DFT results

r2SCAN+rVV10 predicts that a (111) slab of Br6 Fr2 W1 (Fm-3m) (18.5 Å film) has a γ<sub>surf</sub> of 0.18 J/m².
DFT-PBEsol predicts that Ge1 Nb1 Ti1 (P4/nmm) has an electronic density of states near the Fermi level (within about 0.4 eV) of 0.662 states/eV per atom.
r2SCAN+rVV10 gives Cl substituting for F (next to 1 Au) in CuAuF5 (C2/c) (1 in 20) (remark: doubtful: it includes the strain energy of another functional's geometry) an energy of substitution of 1.15 eV.
DD-PBE0 predicts that Sb incorporated on the Mo sublattice (SbMo) (site 1 of 3) in Mo3 S1 Se7 W1 (Pm) (1 in 12) has a calculated largest gap near E<sub>F</sub> of 0.286 eV.
DFT-PBEsol predicts that Co1 Mo2 Ti3 (P4/mmm) has a min. optical phonon freq. at Γ (imag. as negative) of 76.51 cm^-1.
DFT-HSE06 gives the (001) surface of Al5Se8 (F-43m) (10.4 Å film) (remark: doubtful: it includes the strain energy of another functional's geometry) a γ<sub>surf</sub> of 0.05 J/m².
DFT-PBEsol gives Mo incorporated on the vanadium sublattice (Mo<sub>V</sub>) in Ru2 Si1 V1 (P4/mmm) (1 in 8) an energy of substitution of 1.81 eV.
DFT-r2SCAN gives Zr2PtSi2 (Immm) an electronic density of states near the Fermi level (within about 0.4 eV) of 0.509 states/eV per atom.
r2SCAN+D3(BJ) gives a 2D sheet of H4 I1 P1 (P4/nmm) (2 layers) an E<sub>vac</sub> − E<sub>VBM</sub> of 6.92 eV.
DFT-r2SCAN predicts that NbWS4 (R3m) has an electronic density of states near the Fermi level (within about 0.4 eV) of 0.354 states/eV per atom.
PBEsol+DMFT predicts that double perovskite Y<sub>2</sub>CoMnO<sub>6</sub> has a largest paramagnetic-state d-shell local moment at long times of 2.968 Bohr magnetons and a max. d-shell μ<sub>inst</sub> of 3.153 Bohr magnetons.
DFT-HSE06 gives As2 Cu1 Na5 (C2/m) a calculated band-gap energy of 1.04 eV.
DFT (LDA) predicts that a sheet of Tl5InS4 (C2/m) (2 layers) has a calculated band-gap energy of 0.58 eV.
DFT-r2SCAN predicts that a (101) slab of In2 N1 Zr4 (I4<sub>1</sub>/amd) (8.7 Å film) has an average nearest-neighbor distance of 2.459 Å, a z<sub>max</sub> − z<sub>min</sub> of the slab's atomic positions of 7.698 Å and a minimum atomic pair distance r<sub>min</sub> of 2.091 Å.
DFT-r2SCAN predicts that a (010) slab of CaZrO<sub>3</sub> (calcium zirconium oxide) (Cmcm) (10.3 Å film) has an electron affinity χ of 1.00 eV.
DFT-PBEsol gives GeO<sub>2</sub> (germanium oxide) (Pna2<sub>1</sub>) a V/N of 15.6 A^3/atom. In the lab, GeO2 (P42/mnm) shows a volume of 9.26 Å³/atom (diffraction).
DFT (LDA) predicts that Cd2 Se1 Te2 Zn1 (Cm) (remark: doubtful: it includes the strain energy of another functional's geometry) has an enthalpy of formation of -0.34 eV atom⁻¹.
vdW-DF-cx gives Al2 Ga2 Mg1 O8 Zn1 (Imm2) (remark: doubtful) a direction-averaged hole mass m<sub>h</sub> (harmonic mean) of 1.918 m0.
DFT-r2SCAN gives P incorporated on the Sb sublattice (PSb) in As1 Ga4 N2 Sb1 (P-4m2) (1 in 4) (remark: doubtful) an energy of substitution of -1.32 eV.
OFR2 gives a (101) slab of Nb4 Si1 Zn1 (P4/mcc) (7.8 Å film) an electronic density of states near the Fermi level (within about 0.2 eV) of 0.885 states/eV per atom.
TPSS gives a neutral Bi interstitial in Ru2BiO6 (P-31m) (27-atom cell) an electronic density of states near the Fermi level (within about 0.4 eV) of 0.639 states/eV per atom.
DFT-r2SCAN predicts that Se incorporated on the O sublattice (SeO) (site 3 of 6) in δ′-strontium metasilicate (P2<sub>1</sub>/c) (1 in 24) has an energy of substitution of 5.24 eV.
DFT-HSE06 predicts that Ta incorporated on the Nb sublattice (TaNb) (site 2 of 2) in BiNbO<sub>4</sub> (bismuth orthoniobate) (P-1) (1 in 4) has a calculated largest gap near E<sub>F</sub> of 3.876 eV and a calculated gap between the highest occupied and lowest unoccupied levels of 3.876 eV. As measured, undoped BiNbO4 (P-1) has a band gap of 3.36 eV (powder, diffuse reflectance).
DFT-HSE06 predicts that the (001) surface of YSc2Te4 (C2/m) (12.8 Å film) has a calculated band-gap energy of 0.00 eV.
PET-OMat-S (machine-learned potential) predicts that Co2 Fe1 Ni2 Pd2 Pt3 (I4mm) has an enthalpy of formation of -0.07 eV atom⁻¹.
DFT-HSE06 predicts that Mo incorporated on the Al sublattice (MoAl) in Rh2O3(II)-type aluminium oxide (6.25% Mo) has a calculated largest gap near E<sub>F</sub> of 3.822 eV, a calculated gap between the highest occupied and lowest unoccupied levels of 3.822 eV and a total spin magnetic moment of the cell of 3 Bohr magnetons. When undoped Al2O3 (phase not stated) is measured, the band gap is 8.7 eV (approximate value).
HSE12 predicts that a (100) slab of K2NiF4-type dibarium stannate (6.2 Å film) has a calculated minimum direct energy gap of 3.796 eV.
DFT-PBEsol gives a (110) slab of Hf2 V1 Zn1 (P4/mmm) (16.2 Å film) (remark: doubtful) an average nearest-neighbor distance of 2.741 Å, a z<sub>max</sub> − z<sub>min</sub> of the slab's atomic positions of 13.94 Å and a minimum atomic pair distance r<sub>min</sub> of 2.625 Å.
DFT-r2SCAN predicts that Eu incorporated on the Y sublattice (EuY) in O6 Rh1 Sr3 Y1 (R-3c) (1 in 4) has a total spin magnetic moment of the cell of 6 Bohr magnetons and a maximum spin magnetic moment on a single atom of 6.142 Bohr magnetons.
DFT-PBEsol predicts that a neutral vacancy on the As sublattice (VAs) (site 1 of 3) in As3 In4 N1 (P2<sub>1</sub>) (32-atom cell, from the pure elements) has a defect formation energy of 1.01 eV.
mTASK gives Au2 Ba1 S3 Se1 Sn1 (P1) a calculated band-gap energy of 2.36 eV.
PET-OMat-S (machine-learned potential) gives Ag1 Al2 Cu4 (I4/mmm) a min. optical phonon freq. at Γ (imag. as negative) of 88.74 cm^-1.